First-principles data

At the PET-MAD-S 1.6 (machine-learned potential) level, LaPbAlTiO₆ (P4₂/mmc) shows a volume of 11 Å³ per atom.

At the DFT-PBE level, HfZrNi2Sn2 (R3m) shows a volume of 19 Å³ per atom.

At the DFT-PBEsol level, ScLuTa₂O₈ (P2) shows a volume of 12 Å³ per atom.

At the PET-OMat-S (machine-learned potential) level, ilmenite-type MgSnO₃ (R3̄) shows a volume of 12 Å³ per atom.

At the DFT-PBEsol level, Pb₃HfZrTiO₉ (P3m1) (under biaxial strain of +2% in the (0001) plane) shows a volume of 14 Å³ per atom.

According to GFN1-xTB (tight binding), WSSe (P3m1) (uniaxial strain ε = +1.5% along [112̄0]) has a volume of 18 Å³ per atom.

At the DFT-PBE level, NbV₂In (Ama2) (under biaxial strain of -1.5% in the (001) plane) shows a volume of 17 Å³ per atom.

According to optB88-vdW, WN₂ (P6̄m2) has a volume of 10 Å³ per atom. As measured, WN2 (R-3m) has a volume of 13.18 Å³/atom (diffraction).

According to DFT-r2SCAN, W₃C (Pnma) (under biaxial strain of -0.8% in the (010) plane) has a volume of 13 Å³ per atom.

At the DFT-PBEsol level, In2AlP2As (Imm2) (-2% uniaxial strain along [010]) shows a volume of 24 Å³ per atom.

At the Stillinger-Weber (force field) level, Cd₂Zn₂S₃Se (P3m1) shows a volume of 23 Å³ per atom.

At the MACE-MPA-0 (machine-learned potential) level, W₃MoB₈ (P3m1) (uniaxial strain ε = +0.8% along [0001]) shows a volume of 9 Å³ per atom.